Q: What does DFT-r2SCAN give for GaIrNi₁₄ (space group Amm2)?
A: The volume is 11.0 Å^3/atom.

Task: estimate the DFT-r2SCAN result for Pt₂ScSrTi (space group I-4m2).
Answer: volume 22.1 Å^3/atom

Q: What does DFT-r2SCAN give for Co₆Ge₆Ho (space group P6/mmm)?
A: The volume is 13.3 Å^3/atom.

Q: What does DFT-r2SCAN give for Co₂Sb₂Sr (space group I4/mmm)?
A: The volume is 21.2 Å^3/atom.

Q: What does DFT-r2SCAN give for IrSc₂ (space group Pnma)?
A: The volume is 19.9 Å^3/atom.

Task: estimate the r2SCAN+U result for CuMn₂O₅ (space group C2/c).
Answer: volume 9.7 Å^3/atom

Task: estimate the DFT-r2SCAN result for MgMoPd₆ (space group P4/mmm).
Answer: volume 14.9 Å^3/atom

Q: What does r2SCAN+rVV10 give for RbUBr₆ (rubidium hexabromouranate(V)) (space group R-3)?
A: The volume is 34.4 Å^3/atom.

Task: estimate the DFT-r2SCAN result for Au₃Ba₆Mg (space group P2₁/m).
Answer: volume 44.5 Å^3/atom

Task: estimate the r2SCAN+U result for CaCs₅F₁₅Ni₄ (space group P6₃/mmc).
Answer: volume 17.0 Å^3/atom
When CaCs5F15Ni4 (P63/mmc) is measured, the volume is 17.04 Å³/atom (300 K, diffraction).

Q: What does DFT-r2SCAN give for NaLaCo4P4 (space group P4/mmm)?
A: The volume is 14.7 Å^3/atom.

Task: estimate the DFT-r2SCAN result for Sr3Rh3P2 (space group Pnma).
Answer: volume 21.1 Å^3/atom

Q: What does DFT-r2SCAN give for PdSc₆Zn₅ (space group Cmmm)?
A: The volume is 18.4 Å^3/atom.

Task: estimate the r2SCAN+rVV10 result for CsCuS₆ (space group P-1).
Answer: volume 24.7 Å^3/atom
When it is measured, the volume is 25.24 Å³/atom (diffraction).

Q: What does r2SCAN+rVV10 give for KNaNpSe₃ (space group P2₁/m)?
A: The volume is 28.1 Å^3/atom.

Q: What does DFT-r2SCAN give for As₄HfNi₃PdZr₂ (space group Pm)?
A: The volume is 16.5 Å^3/atom.

Task: estimate the DFT-r2SCAN result for GeNi₆S₂ (space group I4mm).
Answer: volume 12.3 Å^3/atom

Q: What does r2SCAN+U+rVV10 give for Cl₆CsNiY (space group P312)?
A: The volume is 32.0 Å^3/atom.

Q: What does DFT-r2SCAN give for CuNi₃Se₈ (space group C2/m)?
A: The volume is 18.7 Å^3/atom.

Task: estimate the r2SCAN+rVV10 result for BiLa₃N (space group Pm-3m).
Answer: volume 26.4 Å^3/atom

Task: estimate the r2SCAN+U+rVV10 result for CrBr2·2H2O (space group C2/m).
Answer: volume 14.0 Å^3/atom

Task: estimate the DFT-r2SCAN result for La2MgAg (space group P4/mmm).
Answer: volume 29.5 Å^3/atom

Task: estimate the DFT-r2SCAN result for Cs₃H₆Ir (space group Fm-3m).
Answer: volume 18.8 Å^3/atom

Task: estimate the r2SCAN+U+rVV10 result for Cl₈Na₃Tl₃V (space group R-3m).
Answer: volume 27.1 Å^3/atom